Computed values

1. NiCoSi4 (R-3m), (11-20) slab, 5.7 Å thick film: PBEsol WF 4.94 eV
2. Al2NiCo (P4/mmm): PBE density of electronic states g(E) within roughly 0.2 eV on either side of the Fermi level 0.463 states/eV per atom, avg. Fermi velocity vF 4.876 10⁵ m/s, spin polarization near the Fermi level 19.14 %, maximum site-projected spin moment 0.519 Bohr magnetons
3. Mo3WTe4SSe3 (Pm): r2SCAN+rVV10 (remark: doubtful) me* 0.86 m₀
4. MoWSi4 (P4/mmm), Mn atom occupying a W lattice site, 1-in-4 replacement: PBE density of electronic states g(E) within roughly 0.4 eV on either side of the Fermi level 0.166 states/eV per atom, spin polarization near the Fermi level 10.58 %, total magnetic moment per cell 0.663 Bohr magnetons, maximum site-projected spin moment 0.752 Bohr magnetons
5. Si3As2P, freestanding sheet: LDA ionization potential (IP) 5.57 eV
6. NbZr3C4 (R-3m): PBE density of electronic states g(E) within roughly 0.4 eV on either side of the Fermi level 0.250 states/eV per atom
7. wurtzite ZnSe (P63mc), neutral Se vacancy, under +2% of biaxial strain in the (0001) plane, 36-atom cell: PBE mean outward displacement of first-shell atoms from the defect site -0.076 Å, maximum host-atom displacement 0.835 Å
8. 1T-CrTe2, freestanding sheet, 1-layer: optB88-vdW (remark: doubtful: it includes the strain energy of another functional's geometry) ΔHf -0.01 eV per atom
9. SrCrO2 (P4/mmm), Au substituting for Cr, 1 in 8: PBE+U (remark: doubtful: the moment doesn't fit the electron count, so bands are partly filled on this k-mesh) total magnetic moment per cell 3.889 Bohr magnetons, maximum site-projected spin moment 3.482 Bohr magnetons
10. Ga4In2Se3S3 (Cm): LDA ΔHf -0.62 eV per atom
11. GeSi2 (P3m1), (11-20) surface, 5.8 Å film, hydrogen-capped: r2SCAN E_surf with the bulk solid and H2 molecules as reference states 0.187 J m-2
12. In4CuAg (I422): PBEsol density of electronic states g(E) within roughly 0.4 eV on either side of the Fermi level 0.367 states/eV per atom
13. Ge2TiSiN4O2 (P1): LAK calculated widest gap in the density of states around EF 3.375 eV, calculated HOMO-LUMO gap 3.375 eV
14. w-BN (P63mc), neutral B interstitial, 48-atom cell: LDA total magnetic moment per cell 1 Bohr magnetons, maximum site-projected spin moment 0.494 Bohr magnetons
15. HgZnSSe (R3m), (11-20) slab, 4.1 Å thick film: PBE0@PBE calculated VBM–CBM gap 3.39 eV
16. YMg4Ca (F-43m): optB88-vdW density of electronic states g(E) within roughly 0.4 eV on either side of the Fermi level 0.799 states/eV per atom
17. Sc4AlInN6 (C2/m): LDA hole effective mass mh* harmonically averaged over directions 0.487 m₀
18. SnTaSe4 (P-3m1): vdW-DF (remark: doubtful) density of electronic states g(E) within roughly 0.4 eV on either side of the Fermi level 0.550 states/eV per atom
19. Li4GeO4 (Cmcm): PBE cell volume per atom 9.9 Å³/atom; vs expt.: volume 9.60 Å³/atom (diffraction)
20. Co2NbSbS2 (Pmn2_1), neutral Sb vacancy, periodic cell with 24 atoms: PBEsol mean outward displacement of first-shell atoms from the defect site 0.207 Å, maximum host-atom displacement 0.564 Å
21. RuTiBa2O6 (P4/mmm), Bi atom occupying a Ti lattice site, 1-in-4 replacement: PBE (remark: doubtful) ΔE_sub 7.75 eV
22. Al5InN6 (Cm): r2SCAN unit cell dimension a 11.63 Å, b-axis length 3.166 Å, cell parameter along the c axis 7.533 Å
23. Ca3Sr (Pm-3m), (111) surface, 9.7 Å film: PBEsol WF 2.86 eV
24. AlGaIrRu (P4mm): PBEsol min. optical phonon freq. at Γ (imag. as negative) 113.7 1/cm